Simulation summary

monoclinic sodium titanium oxide Na2Ti3O7 (P21/m, no. 11)
functional: B3LYP
remark: without LO-TO splitting
highest optical phonon frequency at Γ: 914 cm-1

tetragonal Bi2O2Se (I4/mmm, no. 139), on the r2SCAN structure
functional: an optimally tuned hybrid with spin-orbit coupling
calculated lowest direct bandgap: 1.66 eV

tetragonal tantalum germanide Ta5Ge3 (I4/mcm, no. 140)
functional: HSE06+D3
volume per atom: 15.8 Å³ per atom

orthorhombic potassium oxide K2O2 (Cmce, no. 64)
functional: DFT-LDA
formation enthalpy: -1.34 eV/atom
measured: formation enthalpy = -494.1 kJ/mol (298.15 K)

monoclinic gallium tin selenide Ga4SnSe7 (Pc, no. 7), on the r2SCAN+rVV10 structure
functional: G0W0 and the Wannier-Mott model, for the lowest exciton, which may be dark or indirect
remark: estimated for the indirect exciton, with the direct one at 3.01 eV, and with the binding by the Wannier–Mott model
calculated E_g,opt: 2.94 eV
measured: band gap = 2.55 eV (monoclinic, single crystal)

monoclinic gallium bromide GaBr3 (P21/c, no. 14)
functional: GGA-PBEsol
formation enthalpy: -0.78 eV/atom
measured: GaBr3 (phase not stated): formation enthalpy = -92.4 kcal/mol (298 K)

monoclinic gallium chloride GaCl3 (C2/m, no. 12)
functional: revPBE
remark: it relaxed far from the starting structure
formation enthalpy: -1.14 eV/atom
measured: formation enthalpy = -525 kJ/mol (298 K, thermochemical tables)

TlInP2Se6 (P-1)
functional: revPBE
remark: it relaxed far from the starting structure
lattice constant a: 6.720 Å
b: 9.302 Å
c: 13.406 Å
lattice angle α: 110.42 °
lattice parameter β: 98.13 °
lattice angle γ: 98.43 °